First-principles data

* C14H8S2 (P21/c): r²SCAN+D4 average volume per atom 11 Å3/atom [measured: volume = 11.02 Å³/atom (123 K, diffraction)]
* lead copper indium sulfide (PbCu3InS4) (Ama2): AM05 harmonic mean of the directional hole effective masses 0.593 m₀
* KGaBr6 (P1): r2SCAN B_0 7 GPa
* ErTaO4 (P2/c), on the lattice of ScTaO4: HSE06 net magnetization 0.5 Bohr magnetons per atom
* intermetallic Zr3Co2Ga3 (P-62m): HSE06 density of states within about 0.2 eV of the Fermi energy 0.263 states/eV per atom
* wolframite indium tantalate: HSE06+BSE E_b (lowest direct exciton) 0.539 eV, energy of the first bright exciton 4.981 eV, strong optical absorption onset E_onset at 10 μm⁻¹ 4.880 eV, R(589 nm) 14.64 %, index of refraction n for 589 nm light 2.239
* C31H19N3 (Cc), (001) in-plane biaxial strain of -1%: rVV10 average volume per atom 10 Å3/atom [measured: unstrained C31H19N3 (Cc): volume = 10.31 Å³/atom (102 K, diffraction)]
* intermetallic NbPt6Zn (P4/mmm): r2SCAN average volume per atom 15 Å3/atom
* Cd2Pb3S3Se2 (R-3m): AM05 calculated direct gap E_g,dir 0.806 eV
* Ba2AlGaSn2H2 (P3m1), +0.75% uniaxial strain along [0001]: HSE06 calculated energy gap 1.0 eV
* F6NO2P (C2/m), at a pressure of 1 GPa: rev-vdW-DF2 average volume per atom 11 Å3/atom
* rubidium silver hafnium telluride (Rb2Ag2HfTe4) (C2/m): HSE06 (remark: doubtful: it includes the strain energy of another functional's geometry) formation energy -0.8 eV atom⁻¹